{"compound": "NbSeTe", "system": "sheet", "method": "PBE+D3(BJ)", "N(E) within ~0.2 eV of EF [states/eV per atom]": 1.035}
{"compound": "TaZrGe2Si2", "space_group": "C2, monoclinic", "system": "1 + 1 superlattice", "method": "PET-MAD-S 1.6 (machine-learned potential)", "heat of formation [eV atom⁻¹]": -0.41}
{"compound": "BiSnSbTe4", "system": "sheet, two layers, parallel, Te over Te", "method": "WC", "remark": "doubtful", "ionisation energy [eV]": 5.00}
{"compound": "NbSSe", "space_group": "Cm, monoclinic", "method": "PBE+D3(BJ)", "V/N [A^3/atom]": 19.8}
{"compound": "PtNi2Si", "space_group": "Pmm2, orthorhombic", "method": "PET-OMat-S (machine-learned potential)", "V/N [A^3/atom]": 12.2}
{"compound": "BiSbSe3", "system": "sheet, two layers, parallel, Se over a deeper Se", "method": "r²SCAN+rVV10", "remark": "doubtful", "conduction band minimum below the vacuum level [eV]": 4.93}
{"compound": "ZrHf2PdSi4", "space_group": "Pm", "method": "DFT (LDA)", "remark": "doubtful: it includes the strain energy of another functional's geometry", "heat of formation [eV atom⁻¹]": -0.68}
{"compound": "α-iron(II) sulphate", "space_group": "Cmcm, orthorhombic", "expt.": "ordered moment = 4.1 μB (orthorhombic, for Fe, 4.2 K)", "method": "hybrid DFT (HSE06)", "maximum local spin moment [μ_B]": 3.723}
{"compound": "BInP2", "space_group": "P-4m2, tetragonal", "method": "DFT (LDA)", "theoretical VBM–CBM gap [eV]": 0.00}
{"compound": "AlPtCoTi", "space_group": "Pmmm, orthorhombic", "method": "MACE-MPA-0 (machine-learned potential)", "heat of formation [eV atom⁻¹]": -0.71}
{"compound": "PdNiTe2Se2", "space_group": "P2", "system": "2 + 2 superlattice", "method": "PET-OMat-S (machine-learned potential)", "bulk elastic modulus [GPa]": 50}
{"compound": "Zr2S3Te", "space_group": "C2, monoclinic", "method": "AM05", "remark": "doubtful: it includes the strain energy of another functional's geometry", "heat of formation [eV atom⁻¹]": -0.98}
{"compound": "WSeTe", "system": "sheet", "method": "vdW-DF-C09", "remark": "doubtful", "ionisation energy [eV]": 5.51}
{"compound": "platinum(IV) selenide", "system": "sheet", "method": "PBE+D3(BJ)", "heat of formation [eV atom⁻¹]": -0.21}
{"compound": "Cd2SSe", "space_group": "P3m1, trigonal", "method": "DFT (PBEsol)", "lattice constant a [Å]": 4.215, "unit cell dimension c [Å]": 6.884, "density [g/cm3]": 5.265, "mean distance to the closest neighbouring atom [Å]": 2.555, "average distance d_avg from Se to the 4 nearest atoms [Å]": 2.620}
{"compound": "KGeSb", "space_group": "P6_3mc, hexagonal", "method": "PET-OMAD-S (machine-learned potential)", "elastic stiffness c44 [GPa]": 15.87, "Γ-point frequency of the computational cell's topmost phonon branch [cm-1]": 212.3, "Poisson's ratio νH in the Hill approximation": 0.258, "polycrystalline longitudinal sound velocity [km/s]": 3.393, "aggregate shear-wave velocity VS [km/s]": 1.938, "Debye temperature from elastic constants [K]": 203.5}
{"compound": "Bi2S3", "system": "sheet, two layers, parallel, S over Bi", "method": "r²SCAN+D3(BJ)", "conduction band minimum below the vacuum level [eV]": 5.21}
{"compound": "NiPt2Co", "space_group": "Pmmm, orthorhombic", "method": "PET-OMat-S (machine-learned potential)", "heat of formation [eV atom⁻¹]": -0.10}
{"compound": "Sr4TeSe3", "space_group": "Pm-3m, cubic", "method": "revTPSS", "harmonic average of the effective mass of holes over crystal directions [m_e]": 0.407}
{"compound": "Ru6MoW", "space_group": "P-6m2, hexagonal", "method": "RPBE", "N(E) within ~0.4 eV of EF [states/eV per atom]": 0.990}
{"compound": "CuAu-I-type Ga2AsSb", "method": "PBE+D3(BJ)", "heat of formation [eV atom⁻¹]": -0.19}
{"compound": "Sn3Si", "space_group": "P-4m2, tetragonal", "method": "PET-MAD-S 1.6 (machine-learned potential)", "V/N [A^3/atom]": 31.2}
{"compound": "GeSSe", "system": "sheet", "method": "r²SCAN+D3(BJ)", "remark": "doubtful: it includes the strain energy of another functional's geometry", "heat of formation [eV atom⁻¹]": -0.19}
{"compound": "MgAgY", "space_group": "P6_3/mmc, hexagonal", "expt.": "MgAgY (P-62m): volume = 23.37 Å³/atom (diffraction)", "method": "PET-MAD-S 1.6 (machine-learned potential)", "V/N [A^3/atom]": 23.2}
{"compound": "molybdenum(IV) telluride", "system": "sheet, two layers, parallel, Te over Te", "method": "DFT (LDA)", "theoretical VBM–CBM gap [eV]": 1.05}
{"compound": "HfZrS2TeSe", "space_group": "P3m1", "system": "4 + 4 superlattice", "method": "DFT (PBEsol)", "remark": "doubtful: it includes the strain energy of another functional's geometry", "heat of formation [eV atom⁻¹]": -1.35}
{"compound": "PbBr2", "system": "sheet, two layers, parallel, Br over Pb", "method": "optB88-vdW", "ionisation energy [eV]": 7.15}
{"compound": "CrMnN2F2", "space_group": "Cmm2, orthorhombic", "system": "2 + 2 superlattice", "method": "PBEsol+U", "N(E) within ~0.4 eV of EF [states/eV per atom]": 0.184, "spin polarisation of the electronic states near the Fermi level [%]": 99.97, "maximum local spin moment [μ_B]": 3.955}
{"compound": "indium(II) telluride", "system": "sheet", "method": "PBE+D3(BJ)", "ionisation energy [eV]": 5.46}
{"compound": "aluminium monoxycarbide", "space_group": "R3m, rhombohedral", "method": "MACE-MPA-0 (machine-learned potential)", "isotropic shear modulus μ (Hill approximation) [GPa]": 79.55, "Young's modulus E in the Hill approximation [GPa]": 202.9, "elastic stiffness c11 [GPa]": 321.5, "elastic stiffness c12 [GPa]": 136.4, "elastic stiffness c13 [GPa]": 69.59, "elastic stiffness c33 [GPa]": 211.9}
{"compound": "InAgAu2", "space_group": "Pmm2, orthorhombic", "method": "PET-MAD-S 1.6 (machine-learned potential)", "V/N [A^3/atom]": 18.9}
{"compound": "CrV", "space_group": "Pm-3m, cubic", "system": "1 + 1 superlattice", "method": "DFT (LDA)", "N(E) within ~0.4 eV of EF [states/eV per atom]": 0.831, "free-carrier plasma energy averaged over all directions [eV]": 7.792, "⟨ρλ⟩ (orientational average) [10⁻¹⁶ Ω m²]": 5.442}